First-principles data

OFR2 predicts that ordered Cd$_{0.5}$Zn$_{0.5}$SiO$_{3}$ in #156 has a calculated smallest direct gap of 0.220 eV.
TASK gives Ce$_{2}$O$_{2}$Cl$_{5}$ in #65 a density of states within about 0.2 eV of the Fermi level of 0.664 states/eV per atom.
r2SCAN+rVV10 predicts that CaMn$_{2}$NbO$_{6}$ in #1 has a volume of 11.7 Å³ per atom.
HISS predicts that ordered Cd$_{0.2}$Zn$_{0.8}$Se$_{0.6}$Te$_{0.4}$ in #8 has a calculated smallest direct gap of 2.088 eV.
r2SCAN+D3(BJ) predicts that ordered BiTeI$_{0.5}$Cl$_{0.5}$ in #156 has a volume of 35.8 Å³ per atom.
BEEF-vdW gives LiYbSe$_{2}$ in #166 (remark: 4f levels left out) a hole mass (harmonic mean over directions) of 0.702 m_e, a shear modulus (Hill average) of 27.61 GPa, a Young's modulus (Hill average) of 68.73 GPa, an elastic constant C11 of 99.45 GPa and an elastic constant C12 of 26.37 GPa.
hybrid DFT (HSE06) gives ordered Sn$_{0.625}$Ge$_{0.375}$O in #107 (same cell size and shape as Pb$_{5}$Ge$_{3}$O$_{8}$) a calculated smallest direct gap of 1.785 eV and a median energy of the optical transitions of 5.447 eV.
DFT (r2SCAN) gives β-Be$_{3}$N$_{2}$ (-1.5% (0001) biaxial strain) a volume of 6.6 Å³ per atom. In the lab, unstrained Be3N2 (Ia-3) shows a volume of 6.75 Å³/atom (diffraction).
PET-OMat-S (machine-learned potential) predicts that Ni3Co2 in Cmmm has a volume of 11.0 Å³ per atom.
DFT-PBEsol predicts that Os$_{2}$Ir in #12 (same cell size and shape as Fe$_{2}$Ir) has a mean distance to the nearest neighbour of 2.452 Å and a mean distance from the Os site to its 13 nearest neighbours of 2.637 Å.
DFT-PBEsol predicts that Ba2Mg5Si3 in P4mm has a volume of 24.9 Å³ per atom.
SCAN gives Cu2AuAl in P4/mmm (remark: doubtful: it includes the strain energy of another functional's geometry) a formation energy of -0.28 eV per atom.
hybrid DFT (HSE06) gives FeGeO$_{2}$ in #129 (same cell size and shape as SnGeO$_{2}$) a calculated band gap of 1.42 eV.
rev-vdW-DF2 gives As$_{8}$Te$_{3}$ in #166 a volume of 24.4 Å³ per atom.
HSE06+BSE gives spinel-type Li$_{2}$MoO$_{4}$ a binding energy of the lowest direct exciton of 2.274 eV, an energy of the lowest bright exciton of 3.520 eV and a refractive index at 589 nm with excitons of 1.888.
HSEsol gives Ni5GaP in P4/mmm (on the lattice of Pd5GaP) a calculated band gap of 0.00 eV.